With PBEsol, we obtain for TaFe2Pt in #123 a magnetization M of 0.68 μ_B/atom.
Calculations on InCrFBrCl in #47 (3 + 3 superlattice) with r2SCAN yield an E_form of -1.53 eV atom⁻¹.
Calculations on GeHfO3 in #160 with r2SCAN yield a hole eff. mass (directional harmonic avg.) of 1.480 m_0.
With PET-OMat-S (machine-learned potential), we obtain for ordered Cs2.5K0.5Sb in #187 a V/N of 55.4 Å³/atom.
Calculations on Ti2C in #164 with MS-B86bl (remark: doubtful: it includes the strain energy of another functional's geometry) yield an E_form of -0.65 eV atom⁻¹.
Calculations on Ag2AsPSe2 in #31 (2 + 2 superlattice) with TASK (remark: doubtful: the average over energy may be far from the value at the Fermi level itself, and can even change the other way) yield an electronic density of states near the Fermi level (within about 0.4 eV) of 0.111 states/eV per atom.
With MACE-MPA-0 (machine-learned potential), we obtain for Zr2CuRh in Cmmm (2 + 2 superlattice) a V/N of 17.7 Å³/atom.
With PBEsol, we obtain for BiInAsP in #160 (2 + 2 superlattice) an E_form of 0.08 eV atom⁻¹.
Calculations on Pt2Pd2Ni2AlGa in Pmmm (1 + 1 superlattice) with PBEsol yield a magnetization M of 0.12 μ_B/atom.
With LDA, we obtain for Nb2Al3Pt3 in #59 (2 + 2 superlattice) an electronic density of states near the Fermi level (within about 0.4 eV) of 0.665 states/eV per atom.
Calculations on hcp Ag with rSCAN yield an electronic density of states near the Fermi level (within about 0.4 eV) of 0.265 states/eV per atom.
Calculations on KAuCl4 in #15 with r2SCAN yield a V/N of 27.8 Å³/atom. Experiment gives KAuCl4 (P21/c) a volume of 27.61 Å³/atom (diffraction).
With WC, we obtain for Y6Ru4ZnCd in #123 (2 + 2 superlattice) (remark: doubtful: differences from other cells or methods may come from unequal k-meshes, smearings or other settings) an electronic density of states near the Fermi level (within about 0.4 eV) of 0.650 states/eV per atom.
With r2SCAN, we obtain for InBiSe2 in #166 a bulk modulus K of 38 GPa.
With LDA, we obtain for CaCuSb in #216 an electronic density of states near the Fermi level (within about 0.4 eV) of 0.078 states/eV per atom.
With r2SCAN, we obtain for CeCuOS in #129 a calculated band gap of 0.00 eV.
With r2SCAN, we obtain for Ti2Rh in I4/mmm a V/N of 15.2 Å³/atom.
Calculations on MgAl2Se4 in I-4 with PET-OMAD-S (machine-learned potential) yield an E_form of -0.95 eV atom⁻¹.
Calculations on Ca2GeSiN4 in #82 with RPA@r2SCAN yield an E_form of -1.03 eV atom⁻¹.
With evGW0@PBEsol, we obtain for Y2CS in #160 a calculated band gap of 0.83 eV.
Calculations on Fe2CoNi4W in #123 (1 + 1 superlattice) with PBEsol yield an E_form of -0.04 eV atom⁻¹.
With vdW-DF-cx, we obtain for YLuTa2S8 in P2/m (1 + 1 superlattice) (remark: doubtful: the gap is so narrow that the bands may be inverted) a hole eff. mass (directional harmonic avg.) of 0.281 m_0.
With r2SCAN, we obtain for RuPSe in P21/c an E_form of -0.54 eV atom⁻¹.
Calculations on MoWSiGe3 in #38 (1 + 1 superlattice) with SCAN yield an electronic density of states near the Fermi level (within about 0.4 eV) of 0.167 states/eV per atom.